First-principles data

With HISS, we obtain for trigonal MgPb<sub>3</sub>Sn<sub>2</sub>Se<sub>6</sub> (space group P3m1) (under +3.6% shear between [11-20] and [1-100]) (remark: doubtful: the cells may differ in a second way, such as a distortion that only some of them made, so their differences needn't come from the stated change) a computed band gap of 0.32 eV.
With HSE, we obtain for orthorhombic CdPb<sub>4</sub>S<sub>5</sub> (space group Immm) a computed band gap of 1.06 eV.
Calculations on rhombohedral HfZrAsP (space group R3m) with PBEsol+SOC yield a computed band gap of 0.00 eV.
With HSE, we obtain for monoclinic Ca<sub>2</sub>N<sub>2</sub>F (space group C2/c) (biaxial ε<sub>∥</sub> = -2%, (001) plane) a computed band gap of 0.00 eV.
Calculations on Ge2Si3 (space group Cm) with HSE yield a computed band gap of 1.03 eV.
With HSE, we obtain for rhombohedral Cd<sub>2</sub>HgCu<sub>2</sub>S<sub>5</sub> (space group R3m) a computed band gap of 0.00 eV.
With HSE, we obtain for CoPtNi4 (space group P2/m) (remark: doubtful: it relaxed to a cell whose proportions differ from the given one's by over 8%) a computed band gap of 0.00 eV.
Experimentally, unstrained RuB2 (Pmmn) has a band gap of 0 eV (a metal, no gap). Calculations on RuB2 (space group Pmmn) (+2.25% shear strain between [001] and [100]) with HISS yield a computed band gap of 0.00 eV.
Calculations on tetragonal TiNiAl<sub>2</sub> (space group P4/mmm) with HSE yield a computed band gap of 0.00 eV.
With HSE, we obtain for trigonal TiWN (space group P31m) a computed band gap of 0.00 eV.
With HSE, we obtain for cubic KBaBiWO<sub>6</sub> (space group F-43m) a computed band gap of 3.04 eV.
As measured, unstrained InGaO3 (β-Ga2O3 type, C2/m) has a band gap of 3.3 eV (approximate). With r²SCAN+D4, we obtain for InGaO3 (space group Cmc21) (-1.5% uniaxial strain along [100]) a computed band gap of 2.33 eV.
Calculations on tetragonal MgHgSn<sub>2</sub>P<sub>4</sub> (space group I-4) (under uniaxial strain of +1.6% in the [001] direction) with r²SCAN yield a computed band gap of 0.91 eV.
Calculations on Mo₂SSeTe₂ (space group R3m, no. 160) with revPBE0 yield a computed band gap of 1.66 eV.
Calculations on tetragonal ZrZn<sub>5</sub>Ga (space group P4/mmm) with HSE yield a computed band gap of 0.00 eV.
With r²SCAN, we obtain for RuPt2NiAl4 (space group Cmmm) a computed band gap of 0.00 eV.
Measurements on CdZn3O4 (alloy, P63mc) find a band gap of 2.46 eV (film, near-band-edge luminescence). With r²SCAN, we obtain for CdZn3O4 (space group R-3m) (on the lattice of MgZn3O4) a computed band gap of 1.20 eV.
With HSE, we obtain for tetragonal Ir<sub>4</sub>PdAuZn<sub>6</sub> (space group I4/mmm) (+2% strain along [001], no Poisson relaxation) a computed band gap of 0.00 eV.
With CAM-B3LYP, we obtain for rhombohedral La<sub>2</sub>InFeO<sub>6</sub> (space group R-3) (remark: not the ground state) a computed band gap of 6.54 eV.
With HSE, we obtain for tetragonal Y<sub>3</sub>Sc<sub>2</sub>GaN<sub>6</sub> (space group P4/mmm) a computed band gap of 1.19 eV.
With evGW@r²SCAN, we obtain for orthorhombic SrO<sub>2</sub> (space group Cmcm) (+2.25% strain along [001], no Poisson relaxation) a computed band gap of 6.39 eV.
In experiments on Cd0.5Zn0.5S0.5Se0.5 (wurtzite, P63mc), the band gap is 2.43 eV (film, 300 K, optical transmission). With GGA-PBEsol, we obtain for monoclinic ZnCdSSe (space group Cm) (at 1.5 gigapascals) a computed band gap of 1.08 eV.
With rMS-RPBEl, we obtain for LiPbSeI (space group R3m) a computed band gap of 1.97 eV.
With HSE, we obtain for tetragonal ZnTl<sub>2</sub>SnAs<sub>4</sub> (space group I-42m) (lattice parameters set to ZnIn<sub>2</sub>SnAs<sub>4</sub> values) a computed band gap of 0.00 eV.